## rock-salt titanium nitride
PBE results
volume per atom: 9.6 Å³/atom
measured: volume 9.49 Å³/atom (diffraction)